Calculated properties

LDA run on CN3Zr4 in Pm-3m finished: near-Fermi-level density of states (DOS, window half-width ≈ 0.2 eV) = 0.282 states/eV per atom, Voigt–Reuss–Hill shear modulus = 179.8 GPa, modulus of elasticity (Hill average) = 444.3 GPa, elastic tensor component C11 = 608.6 GPa, elastic tensor component C12 = 115.4 GPa, elastic tensor component C44 = 145.3 GPa
GW (G0W0@PBE) run on AsClFe in Pmn21 finished: computed minimum direct band gap = 0.523 eV
TPSS run on ordered Sn0.2Si0.8C in R3m (remark: doubtful: the gap is so narrow that the bands may be inverted) finished: directional harmonic mean hole mass ⟨1/m_h*⟩⁻¹ = 0.577 m_0
rev-vdW-DF2 run on Sc2Ge2Te5 in P-3m1, +3% uniaxial strain along [1-100] finished: unit cell dimension a = 4.258 Å, cell length c = 16.91 Å, density = 5.561 g/cm3, mean nearest-neighbor separation = 2.922 Å, d_min(Te–first shell) = 2.847 Å, d_max from Te to its first coordination shell = 3.114 Å
GGA-PBEsol run on In6Se5S, sheet finished: VBM depth below vacuum = 6.08 eV
TPSS run on O6Pb2ScTa in Amm2 finished: volume per atom = 13.9 Å^3/atom
GGA-PBE run on ordered W0.5Mo0.5Se2, 2D sheet, in-plane ε_xx = ε_yy = +3% finished: VBM depth below vacuum = 5.22 eV
MACE-MPA-0 (machine-learned potential) run on FeMnPt2 in I-4m2 finished: volume per atom = 14.4 Å^3/atom
GGA-PBE run on ordered Mg0.25Zn0.75O in Pmc21, Pmc21 ordered phase, 42% dissimilar pairs finished: volume per atom = 12.3 Å^3/atom
PET-OMat-S (machine-learned potential) run on GeRu in Pm-3m, ε_[001] = -1.2%, uniaxial finished: E(ε) − E(0) = 2.062 meV/atom, stress along the uniaxial loading direction (positive for tension) = -4.013 GPa
r2SCAN+rVV10 run on SbTe4V in P-6m2 finished: near-Fermi-level density of states (DOS, window half-width ≈ 0.2 eV) = 0.416 states/eV per atom, spin polarization near the Fermi level = 23.71 %, largest atomic spin magnetic moment = 1.302 Bohr magnetons
GGA-PBE run on NbW2Mo in Pm, at 2 GPa finished: near-Fermi-level density of states (DOS, window half-width ≈ 0.2 eV) = 0.427 states/eV per atom, average band velocity magnitude at E_F = 7.481 10⁵ m/s
r²SCAN run on InNa3 in I4/mmm, external pressure of 2 GPa finished: near-Fermi-level density of states (DOS, window half-width ≈ 0.2 eV) = 0.479 states/eV per atom, average band velocity magnitude at E_F = 6.274 10⁵ m/s
GGA-PBE run on ordered Ga0.5In0.5CuO2 in P-3m1 finished: Voigt–Reuss–Hill shear modulus = 41.66 GPa, modulus of elasticity (Hill average) = 112.9 GPa, elastic tensor component C11 = 170.3 GPa, elastic tensor component C12 = 78.58 GPa, elastic tensor component C13 = 95.58 GPa
GGA-PBEsol run on ordered Ge0.875Si0.125 in P3m1 finished: unit cell dimension a = 3.989 Å, cell length c = 13.08 Å, density = 4.941 g/cm3, mean nearest-neighbor separation = 2.440 Å, d_min(Ge–first shell) = 2.425 Å, d_max from Ge to its first coordination shell = 2.475 Å
GGA-PBEsol run on Co2NiSi6 in Immm, ε_[001] = +1.5%, uniaxial finished: near-Fermi-level density of states (DOS, window half-width ≈ 0.2 eV) = 0.237 states/eV per atom, E(ε) − E(0) = 2.034 meV/atom, stress along the uniaxial loading direction (positive for tension) = 3.441 GPa
MEAM (force field) run on Fe7Mn in Cmmm, (010) in-plane biaxial strain of -0.5% finished: E(ε) − E(0) = 0.611 meV/atom, average in-plane normal stress (+ tensile, − compressive) = -1.675 GPa
revPBE run on L12 FePt3 in Pm-3m finished: volume per atom = 15.2 Å^3/atom; vs expt.: volume 14.42 Å³/atom (diffraction)
PET-OMAD-S (machine-learned potential) run on Sn4SSe3 in P4/mmm finished: volume per atom = 25.7 Å^3/atom
GGA-PBE run on CdO4SnZn2 in Amm2 finished: density = 5.535 g/cm3, mean nearest-neighbor separation = 2.069 Å, unit cell dimension a = 3.442 Å, length of lattice vector b = 8.219 Å, cell length c = 9.033 Å, mean Sn-site bond distance (CN = 4) = 2.310 Å
HSE06@PBE run on ilmenite-type lithium niobate finished: computed minimum direct band gap = 5.926 eV; vs expt.: LiNbO3 (R3c): smallest direct gap 4.12 eV (optical absorption)
PBE0 run on silver sulfide in Cmcm, (100) in-plane biaxial strain of -2.4% finished: computed bandgap = 1.97 eV; vs expt.: unstrained Ag2S (α): band gap 0.9 eV (bulk, approximate)
GGA-PBE run on ordered Cd0.5Zn0.5Te in P3m1 finished: volume per atom = 32.8 Å^3/atom
PW91 run on rock-salt ZnO in Fm-3m (remark: without LO-TO splitting) finished: highest optical phonon frequency at Γ = 212 1/cm; vs expt.: ZnO (P63mc): highest zone-centre phonon 551.7 cm⁻¹ (single crystal, 10 K, inelastic neutron scattering)